DFT results

Task: estimate the DFT (PBEsol) result for Ru3Ir2NiAl2 in P4/mmm, tetragonal.
Answer: volume 13 Å³ per atom

Q: What does hybrid DFT (HSE06) give for a HfTi2V2N5(001) slab in I4/mmm, tetragonal (10.6 Å thick)?
A: The computed band gap is 0.0 eV.

Q: What does GW (G0W0 from r²SCAN) give for neutral Al(Y) (site 2 of 2) in Y2Sc3AlN6 in Pm, monoclinic (24-atom supercell)?
A: The computed widest gap near the Fermi level is 1.572 eV and the computed gap between filled and empty levels is 1.572 eV.

Task: estimate the DFT (r2SCAN) result for Bi(Se) in CuGePSe in R3m, rhombohedral (1 out of 13).
Answer: lattice constant a 3.855 Å, lattice constant c 19.22 Å, mean distance from the doped site to its 4 nearest neighbours 2.597 Å and change in volume per atom 1.312 %

Q: What does DFT (PBEsol) give for neutral In(Hf) in Hf2Zr2Co2In5 in P2/m, monoclinic (33-atom supercell)?
A: The density of states within about 0.4 eV of the Fermi level is 0.534 states/eV per atom.

Task: estimate the r²SCAN+rVV10 result for CsNiI3 in P63/mmc (remark: not the ground state).
Answer: volume 37 Å³ per atom
In experiments on it, the volume is 36.41 Å³/atom (100 K, diffraction).

Task: estimate the r²SCAN+rVV10 result for a Co4GaSe8(001) slab in F-43m, cubic (10.0 Å thick).
Answer: surface energy 0.5 J/m²

Q: What does rVV10 give for a freestanding sheet of MnNb2S6 in C2/m, monoclinic (1 monolayer) (remark: not the ground state)?
A: The work function is 5.9 eV.

Task: estimate the DFT (r2SCAN) result for Au(Pd) in PtPdNi3 in C2/m, monoclinic (1 out of 6).
Answer: substitution energy 0.2 eV

Q: What does DFT (r2SCAN) give for neutral V(La) in LaAuAs in P3m1, trigonal (27-atom host supercell, chemical potentials taken from the elemental phases)?
A: The formation energy is 3.2 eV.

Task: estimate the BEEF-vdW result for Ga2Te5 in C2/m, monoclinic.
Answer: volume 35 Å³ per atom

Task: estimate the PET-OMAD-S (machine-learned potential) result for a RhSn4(110) slab in Ccce, orthorhombic (11.1 Å thick).
Answer: surface energy 0.8 J/m²

Task: estimate the MACE-MPA-0 (machine-learned potential) result for Nb2CrRu in P4/mmm, tetragonal.
Answer: bulk modulus 247 GPa

Task: estimate the rVV10 result for a W2Mo5(001) slab in I4/mmm, tetragonal (11.0 Å thick) (remark: doubtful).
Answer: density of states within about 0.2 eV of the Fermi level 0.865 states/eV per atom

Task: estimate the optB88-vdW result for a Mo3Co3Al2(10-10) slab in R32, rhombohedral (4.0 Å thick).
Answer: work function 4.2 eV

Q: What does DFT (r2SCAN) give for Cd(Zn) in chalcopyrite ZnSnAs2 (1 out of 8)?
A: The lattice constant a is 5.902 Å, the lattice constant c is 11.79 Å, the mean distance from the doped site to its 4 nearest neighbours is 2.614 Å and the change in volume per atom is 1.479 %.